Calculations on tellurite (TeO2) with DD-r2SCANH yield a calculated band gap of 4.09 eV. In experiments on TeO2 (Pbca), the optical gap is 3.7 eV (optical absorption).
Calculations on Ca2BO3F [R-3c] (on the lattice of Cd2BO3F) with B3LYP yield a calculated band gap of 5.56 eV.
Calculations on CuK4RbAs2 [R-3m, no. 166] (at the lattice parameters of RbK4CuSb2) with DFT-PBEsol yield a calculated band gap of 0.22 eV.
Calculations on Pb7Se3Te4 [R-3m, no. 166] (R-3m-ordered, unlike-pair fraction 29%) with DFT-HSE06 yield a calculated band gap of 1.01 eV.